Simulation summary

According to r²SCAN, NiSr2BaO4 [C2/c, no. 15] (at 5 GPa) has a largest spin moment on one atom of 1.355 μB.

According to GGA-PBEsol, Pb6CdTe7 [I4/mmm] (remark: without LO-TO splitting) has a highest zone-center phonon frequency of 130 cm-1.

At the GGA-PBEsol level, ZrSi2CGe2 [Imm2] (+3% biaxial strain in the (100) plane) (remark: without LO-TO splitting) shows a highest zone-center phonon frequency of 808 cm-1.

At the GGA-PBEsol level, Cu3KO2 [P-3m1, no. 164] shows an elastic Debye temperature of 161.6 K.

At the GGA-PBEsol level, Y2MgAl [P4/mmm] shows a density of states within about 0.2 eV of the Fermi level of 0.679 states/eV per atom, a mean Fermi velocity of 2.932 10⁵ m/s, a shear modulus (Hill average) of 32.68 GPa, a Young's modulus (Hill average) of 81.84 GPa, an elastic constant C11 of 76.55 GPa and an elastic constant C12 of 43.20 GPa.

At the GGA-PBEsol level, Ba2SH2 [I4/mmm] shows a volume of 21.9 Å³/atom.

At the GGA-PBEsol level, MnZr2Ta [Immm, no. 71] shows a transverse speed of sound in a polycrystal of 2.275 km/s and an elastic Debye temperature of 293.1 K.

According to r²SCAN, SnSi3 [P2/m, no. 10] (on the lattice of GeSi3) has a mean distance to the nearest neighbour of 2.323 Å and a mean distance from the Sn site to its 4 nearest neighbours of 2.486 Å.

At the r²SCAN level, MnP-type WP [Pnma] (+2% biaxial strain in the (010) plane, other dimensions held) shows a density of states within about 0.2 eV of the Fermi level of 0.418 states/eV per atom, an energy relative to the unstrained cell of 20.84 meV/atom and a mean in-plane stress, positive in tension of 10.84 GPa.

According to MACE-MPA-0 (machine-learned potential), TaScSr2O6 [P4/mmm, no. 123] (remark: without LO-TO splitting) has a highest zone-center phonon frequency of 814 cm-1.

According to GGA-PBEsol, SnAlO3 [P-31m, no. 162] has an elastic constant C13 of 54.08 GPa, an elastic constant C33 of 158.5 GPa, an elastic constant C44 of 23.86 GPa, a Poisson's ratio (Hill average) of 0.314, a longitudinal speed of sound in a polycrystal of 6.053 km/s and a transverse speed of sound in a polycrystal of 3.153 km/s.

According to r²SCAN+D3(BJ), LaScO3 [R-3] has a formation energy of -3.74 eV/atom.

According to vdW-DF, VMoP [P-62m, no. 189] (on the lattice of NbVP) has a theoretical band gap of 0.00 eV.

According to mBEEF, W2AlC [P63/mmc] (-2.25% biaxial strain in the (10-10) plane) has a density of states within about 0.2 eV of the Fermi level of 0.524 states/eV per atom, an energy relative to the unstrained cell of 18.45 meV/atom and a mean in-plane stress, positive in tension of -10.39 GPa.

According to HSE06, beta-cristobalite SiO2 [I-42d] has a theoretical smallest direct gap of 7.593 eV. In the lab, SiO2 (P42/mnm) shows an optical gap of 8.75 eV (single crystal, 290 K, optical absorption threshold).

At the rVV10 level, SnPb2Br6 [R-3m, no. 166] (at 1 GPa) shows a theoretical band gap of 1.90 eV.

According to BEEF-vdW, W3Ta [Cmcm, no. 63] has a volume of 16.6 Å³/atom.

According to HSE06+D3(BJ), Bi2BaO4 [C2/m, no. 12] (at 3 GPa) (remark: without LO-TO splitting) has a highest zone-center phonon frequency of 690 cm-1.

According to GGA-PBEsol, PtRu [Pm-3m, no. 221] (remark: doubtful: the cell is unstable against strain in DFT) has an elastic constant C11 of 165.3 GPa, an elastic constant C12 of 358.3 GPa and an elastic constant C44 of 196.9 GPa.

At the AK13 level, Zn7S2Se3Te2 [R3m, no. 160] shows a theoretical band gap of 1.65 eV.

According to r²SCAN+D3(BJ), PtSSe [C2/m, no. 12] (+2.4% biaxial strain in the (100) plane, other dimensions held) has a mean distance to the nearest neighbour of 2.443 Å, a shortest distance from Se to its first shell of neighbours of 2.516 Å and a longest distance from Se to its first shell of neighbours of 2.530 Å.

At the LDA level, CsLiCdTe2 [I-4m2] shows a volume of 30.4 Å³/atom.

According to r²SCAN-L, BaFBr [P-6m2, no. 187] has a volume of 26.5 Å³/atom. Experimentally, BaFBr (P4/nmm) has a volume of 25.20 Å³/atom (diffraction).

At the HSE06 level, CuNa4KO2Se [P4/mmm, no. 123] shows a theoretical smallest direct gap of 2.962 eV.

According to r²SCAN+SOC, YAuZnAl2 [I4mm] has a volume of 18.9 Å³/atom.

At the r²SCAN level, Al2PAs [R3m, no. 160] shows a density of 3.067 g/cm³, a mean distance to the nearest neighbour of 2.392 Å, a lattice constant a of 3.940 Å, a lattice constant c of 19.31 Å and a mean distance from the Al site to its 4 nearest neighbours of 2.414 Å.

At the revTPSS level, AlInPSb [Pmc2_1, no. 26] (remark: doubtful: it includes the strain energy of another functional's geometry) shows a formation energy of -0.15 eV/atom.

According to GGA-PBEsol, InAl3P2Sb2 [Cmm2] has a lowest optical phonon at the zone centre (negative if imaginary) of 58.41 cm⁻¹, a mean lattice thermal conductivity at 300 K of 16.31 W/(m K) and a mean lattice thermal conductivity at 300 K with a single isotope of each element of 16.47 W/(m K).

According to DD-PBE0, SnGaInSrO6 [R3, no. 146] has a theoretical smallest direct gap of 4.149 eV.

At the r²SCAN level, L12 Pt3Fe [Pm-3m, no. 221] (+1.6% biaxial strain in the (001) plane) (remark: not the ground state) shows a net magnetic moment of 1.19 μB/atom. In experiments on unstrained Fe0.25Pt0.75 (alloy, Fm-3m), the saturation moment per atom is 0.94 μB (4.2 K, magnetization).

According to GGA-PBEsol, InCdLiSe3 [Cm, no. 8] (+2.4% biaxial strain in the (001) plane, other dimensions held) (remark: without LO-TO splitting) has a highest zone-center phonon frequency of 343 cm-1.

According to HSE06, KRbTeSe [P3m1] has a formation energy of -0.97 eV/atom.